DFT results

* B2 cobalt aluminide: DFT-LDA elastic constant C44 157.2 GPa, Poisson's ratio (Hill average) 0.252, longitudinal speed of sound in a polycrystal 7.559 km/s, transverse speed of sound in a polycrystal 4.353 km/s, elastic Debye temperature 647.8 K [experimental value: Debye temperature = 630 K (calorimetric, adiabatic low-temperature calorimetry)]
* fcc copper, at p = 3 GPa: GGA-PBEsol elastic constant C44 98.44 GPa, Poisson's ratio (Hill average) 0.344, longitudinal speed of sound in a polycrystal 5.273 km/s, transverse speed of sound in a polycrystal 2.571 km/s, elastic Debye temperature 384.8 K [experimental value: Cu (A1 (fcc), Fm-3m) at ambient pressure: Poisson's ratio = 0.343; Cu (Fm-3m) at ambient pressure: longitudinal speed of sound = 5010 m/s (298 K, rolled), transverse speed of sound = 2250 m/s, or 2.25 km/s (polycrystal, ultrasonic); Cu (cubic, Fm-3m) at ambient pressure: C44 = 75 GPa (single crystal, 298 K); Cu (fcc, Fm-3m) at ambient pressure: Debye temperature = 344 K]
* strontium subnitride (space group R-3m): GGA-PBEsol (remark: without LO-TO splitting) highest zone-center phonon 359 cm-1
* iridium oxide (space group P42/mnm), at p = 6 GPa: PET-OMAD-S (machine-learned potential) shear modulus (Hill average) 95.45 GPa, Young's modulus (Hill average) 259.9 GPa, elastic constant C11 342.3 GPa, elastic constant C12 309.7 GPa, elastic constant C13 224.1 GPa, elastic constant C33 667.9 GPa
* zinc-blende boron phosphide (space group F-43m), at p = 10 GPa: revPBE calculated smallest direct gap 3.515 eV [experimental value: BP (F-43m): smallest direct gap = 4.25 eV (film, photo- and electroreflectance)]
* K2PdC2 (space group P-3m1), +1.5% strain applied along the [0001] axis: PET-OMAD-S (machine-learned potential) volume 23.6 Å³/atom
* CaLi (space group Pm-3m): GGA-PBEsol elastic constant C44 12.63 GPa, Drude plasma energy (mean over directions) 5.386 eV, resistivity times mean free path, ρλ (mean over directions) 10.89 10⁻¹⁶ Ω m², Poisson's ratio (Hill average) 0.275, longitudinal speed of sound in a polycrystal 4.769 km/s, transverse speed of sound in a polycrystal 2.656 km/s
* tetragonal BaCu2S2: r2SCAN+rVV10 calculated smallest direct gap 0.644 eV [experimental value: BaCu2S2 (α, Pnma): band gap = 2.3 eV]